HSE gives Al2Pd5U in I4/mmm a net magnetic moment μ of 0.26 μB per atom. DFT-LDA predicts that SrCsSb in P6_3/mmc has a G_VRH of 21.06 GPa, a VRH Young's modulus of 51.00 GPa, a stiffness matrix element C11 of 59.59 GPa, a stiffness matrix element C12 of 20.18 GPa and a stiffness matrix element C13 of 15.31 GPa. SevenNet-0 (machine-learned potential) gives SnCe2O in P4/nmm an E_f of -1.80 eV per atom. DD-RSH-CAM gives Ba2SrI6 in P-62m (-0.8% uniaxial strain along [11-20]) a calculated band gap of 4.49 eV. GGA-PBEsol gives AgNi3Ti8 in P4/mmm a D(E) averaged from about 0.4 eV below to about 0.4 eV above E_F of 0.809 states/eV per atom, a G_VRH of 61.64 GPa, a VRH Young's modulus of 162.1 GPa, a stiffness matrix element C11 of 240.6 GPa, a stiffness matrix element C12 of 82.71 GPa and a stiffness matrix element C13 of 123.0 GPa. r2SCAN+rVV10 gives Al3Ga3In2P8 in P3m1 (remark: doubtful: it includes the strain energy of another functional's geometry) an E_f of -0.52 eV per atom. GGA-PBE predicts that Cd3Fe8Dy in R3m has a cell parameter a of 5.030 Å and a c-axis lattice parameter of 24.72 Å. v2-sregTM predicts that D03 trimanganese silicide (+0.5% [111] uniaxial strain) has a net magnetic moment μ of 0.75 μB per atom. r²SCAN gives NiPtCo4 in P-6m2 a cell volume per atom of 11.7 A^3/atom. HISS predicts that C30H20 in P-1 (remark: doubtful) has a hole effective mass (harmonic mean over directions) of 8.225 mₑ. AM05 gives BaCa2Sn in Cmcm (-0.8% biaxial strain in the (001) plane) a cell volume per atom of 38.2 A^3/atom. When SiS2 (Ibam) is measured, the volume is 24.96 Å³/atom (diffraction). rev-vdW-DF2 gives orthorhombic silicon disulfide in Ibam (remark: doubtful: it relaxed to a cell whose proportions differ from the given one's by over 8%) a cell volume per atom of 24.1 A^3/atom.